First-principles data

Calculations on Sc3HfCo4 (#47) with BEEF-vdW yield a computed Eg of 0.00 eV.
Calculations on Pb2CdBr6 (#162) with RS-DDH yield a computed Eg of 4.14 eV.
Calculations on Mg2ZnO3 (#139) (biaxially strained by -1% in the (100) plane) with LDA yield a computed Eg of 2.38 eV.
In experiments on Al0.5Ga1.5O3 (alloy, monoclinic beta, C2/m), the band gap is 5.15 eV (film, XPS energy loss onset). With HSE06@PBE, we obtain for AlGa3O6 (R3) (+2% biaxial strain in the (0001) plane) a computed Eg of 4.70 eV.
Calculations on K2NbBr2I4 (#139) with PBEsol+DMFT yield a computed Eg of 0.00 eV.
With WC, we obtain for CoN (#186) a computed Eg of 0.00 eV.
Calculations on Ni8Zn (#139) (uniaxial [110] strain of +2%) with HSE yield a computed Eg of 0.00 eV.
With TASK, we obtain for Pb4H6Cl10Si4 (P-1) a computed Eg of 2.82 eV.
With HSE, we obtain for W2Mo4AlGa (#2) (ordered, space group Pmmm) a computed Eg of 0.00 eV.
Calculations on TiSnPtSe6 (#146) with r²SCAN+D3(BJ) yield a computed Eg of 0.30 eV.
With LDA, we obtain for BaTaCoO6 (P312) (on the lattice of BaTaRhO6) a computed Eg of 0.00 eV.
With HSE, we obtain for MgCdZnSe2S (#1) (P1-ordered, unlike-pair fraction 50%) a computed Eg of 2.52 eV.
Calculations on TiIrSi (Pnma) (+1% uniaxial strain along [001]) with optB88-vdW yield a computed Eg of 0.00 eV.
With HSEsol, we obtain for PtCo3Ni (#160) (uniaxial [010] strain of -1.5%) a computed Eg of 0.00 eV.
With B3LYP, we obtain for Sr2SnS3 (#12) a computed Eg of 3.24 eV.
With HSE, we obtain for PbAg2SnS4 (I222) (started as I222 (form 1)) a computed Eg of 1.38 eV.
With HSE, we obtain for Ta3Cr4 (#139) a computed Eg of 0.00 eV.
With GGA-PBEsol, we obtain for Ba2Zn2GeSn (#187) (uniaxial [0001] strain of -3%) a computed Eg of 0.00 eV.
Calculations on Mg2As2O7 (P-1) (on the lattice of Mg2V2O7) with r²SCAN yield a computed Eg of 3.84 eV.
Calculations on YPd2Bi (#221) with r²SCAN yield a computed Eg of 0.00 eV.
With HSE, we obtain for Al5GaP5As (#25) a computed Eg of 2.11 eV.
Measurements on GaAlO3 (alloy, R-3c) find a band gap of 6.45 eV (film, XPS energy-loss onset). Calculations on GaAlO3 (#36) with LDA yield a computed Eg of 3.11 eV.
With HISS, we obtain for SrLaVO4 (#107) (remark: doubtful: the cells may be in different spin or electronic states, so their differences needn't come from the stated change) a computed Eg of 2.32 eV.
Calculations on IrRh3Al12 (#44) with LDA yield a computed Eg of 0.00 eV.
Calculations on SnGe (#187) with LDA yield a computed Eg of 0.00 eV.
Experimentally, Ca3SiO (Imma) has a band gap of 0.87 eV (powder, diffuse reflectance). With HSE, we obtain for Ca3SiO (Imma) a computed Eg of 0.62 eV.
Calculations on Ga2F3 (C2/m) (at 8 GPa) with PBEsol0 yield a computed Eg of 3.48 eV.
Calculations on RbAlS2 (#84) with HSE yield a computed Eg of 3.96 eV.
Calculations on Zr3IrCoNiAl3 (P-6) with r²SCAN yield a computed Eg of 0.00 eV.
Experiment gives HfTiO4 (orthorhombic, Pbcn) an optical gap of 3.42 eV (film, annealed, indirect allowed transition, XPS Hf:Ti 0.38:0.62, optical absorption). Calculations on HfTiO4 (#65) with BEEF-vdW yield a computed Eg of 2.04 eV.
With PBEsol+DMFT, we obtain for MoMnAs (#129) (uniaxial [100] strain of +3%) a computed Eg of 0.00 eV.
Calculations on Rb2PdSSe (#12) (C2/m-ordered, unlike-pair fraction 50%) with HLE17 yield a computed Eg of 1.29 eV.